Simulation summary

When cubic Cu$_{3}$As is calculated with DFT-r2SCAN, the net moment is 0.00 μB per atom.

When monoclinic BiAs$_{3}$O$_{6}$ [Pc] is calculated with DFT-r2SCAN, the shear modulus is 15 GPa and the Young's modulus is 36 GPa.

We ran r2SCAN+rVV10 on monoclinic Te$_{2}$S$_{3}$O$_{13}$ [C2] and found that its net moment is 0.00 μB per atom.

When Hf5Ru8Pt15B4 [P-6m2] is calculated with DFT-r2SCAN (remark: the magnetic order is undecided), the largest atomic moment is 0.28 μB, the magnetisation is 0.00 T, the size of the spin polarisation at Fermi level is 0.00 % and the lead of parallel spins over the best other order is -3 meV per magnetic atom.

We ran DFT-r2SCAN on monoclinic NiPt$_{6}$Zn$_{2}$ [C2/m] and found that its net moment is 0.00 μB per atom.

We ran DFT-HSE06 on orthorhombic LiMgMnV$_{6}$O$_{12}$ [Imma] and found that its theoretical least direct gap is 1.95 eV, its density is 4.34 g/cm³ and its energy above competing phases is 14 meV/atom.

When tetragonal AlN [P4/nmm] is calculated with r2SCAN+rVV10, the density is 2.92 g/cm³, the energy above competing phases is 603 meV/atom and the cohesive energy is 5.34 eV/atom. Experiment gives AlN (wurtzite, P63mc) a density of 3.3 g/cm³ (298 K) and a cohesive energy of 5.83 eV per atom.

When BaRuO3 [P63/mmc] is calculated with DFT-r2SCAN, the density is 6.56 g/cm³, the energy above competing phases is 30 meV/atom and the cohesive energy is 5.39 eV/atom.

When rhombohedral Ti$_{5}$CN$_{4}$ [R$\bar{3}$m] is calculated with DFT-r2SCAN, the bulk modulus is 289 GPa.

We ran vdW-DF3-opt2 on 3R-WS2 [R3m] and found that its net moment is 0.00 μB per atom.

We ran DFT-HSE06 on tetragonal CrNbO$_{4}$ [P$\bar{4}$2$_{1}$m] and found that its theoretical band gap is 3.63 eV. In experiments on CrNbO4 (alloy, P42/mnm), the band gap is 2.39 eV (UV-vis diffuse reflectance).

We ran DFT-r2SCAN on tetragonal Mn$_{2}$Al$_{2}$Ge [P4/nmm] and found that its energy of formation is -0.24 eV per atom.

We ran DFT-r2SCAN on the monoclinic Ca$_{4}$EuO(BO$_{3}$)$_{3}$ (2 0 $\bar{1}$) surface [Cm] and found that its surface energy is 0.75 J/m².

We ran r2SCAN+rVV10 on the tetragonal CaPbS$_{2}$ (1 0 0) surface [P4/mmm] and found that its surface energy is 0.65 J/m².

When monoclinic CsWS$_{3}$ [C2/m] is calculated with r2SCAN+rVV10, the density is 4.76 g/cm³, the energy above competing phases is 121 meV/atom and the cohesive energy is 4.69 eV/atom.

When tetragonal LaRuPtSi$_{2}$ [P4/nmm] is calculated with DFT-r2SCAN, the bulk modulus is 150 GPa.

When orthorhombic Sm$_{2}$O$_{2}$(CO$_{3}$) [Pbcn] is calculated with DFT-r2SCAN, the bulk modulus is 104 GPa.

We ran DFT-r2SCAN on orthorhombic Re$_{2}$SiP$_{2}$ [Pbcn] and found that its energy of formation is -0.31 eV per atom.

We ran DFT-r2SCAN on SrSnS2 [R-3m] and found that its density is 4.23 g/cm³, its energy above competing phases is 99 meV/atom and its cohesive energy is 4.11 eV/atom.

When the orthorhombic Pd$_{2}$RhTe$_{3}$ (0 0 1) surface [Pnma] is calculated with DFT-r2SCAN, the surface energy is 0.50 J/m².

We ran DFT-r2SCAN on cubic RhBe$_{4}$Ga [F$\bar{4}$3m] and found that its shear modulus is 134 GPa and its Young's modulus is 320 GPa.

When monoclinic Na$_{2}$Bi$_{2}$HfTi$_{2}$O$_{10}$ [P2$_{1}$/c] is calculated with r2SCAN+rVV10, the density-of-states mass of the electrons is 3.22 mₑ, the density-of-states mass of the holes is 13.11 mₑ, the electrons' least distance to the next band, among the states near their edge is 0.00 eV, the electron mass in the lightest direction is 0.83 mₑ, the distance from the electrons' edge to the other spin's is 0.00 eV and the electrons' distance to the next band at their edge is 0.00 eV.

When trigonal Cs$_{2}$CuSc$_{3}$Se$_{6}$ [P321] is calculated with DFT-HSE06, the theoretical band gap is 1.84 eV.

When tetragonal CaBi$_{2}$O$_{4}$ [P4$_{2}$/mbc] is calculated with DFT-r2SCAN, the density is 6.36 g/cm³, the energy above competing phases is 42 meV/atom and the cohesive energy is 4.41 eV/atom.

We ran DFT-r2SCAN on the (100) surface of Be4Zn2As2Te3 [I-4m2] and found that its surface energy is 0.51 J/m².

When the (110) surface of Ru2VGa [Fm-3m] is calculated with r2SCAN+rVV10, the work function is 4.75 eV.

We ran r2SCAN+rVV10 on the monoclinic Rh$_{2}$RuS$_{4}$ (1 0 0) surface [C2/m] and found that its surface energy is 0.89 J/m².

We ran DFT-r2SCAN on orthorhombic NdGaO$_{3}$ [Pnma] (remark: 4f moments left out) and found that its net moment is 0.00 μB per atom.

When Y3SnSe2 [P-3m1] is calculated with DFT-r2SCAN, the density is 5.73 g/cm³, the cohesive energy is 5.07 eV/atom and the states at Fermi level is 0.341 per eV per atom.

When tetragonal Mn$_{3}$ZnGa$_{4}$ [P4/mmm] is calculated with DFT-r2SCAN, the volume is 14.3 Å³ per atom.

When monoclinic LiCuSiS$_{3}$ [Cc] is calculated with DD-r2SCANH with spin-orbit coupling, the theoretical band gap is 3.36 eV.

When a dilute O solute in Sc3Ti3N5 [P21/c] is calculated with DFT-r2SCAN, the heat of solution of O on N's site is -6.44 eV, the heat of solution of O on N's site at saturation is 0.07 eV and the change of volume by one atom of O on N's site is -1.2 Å³.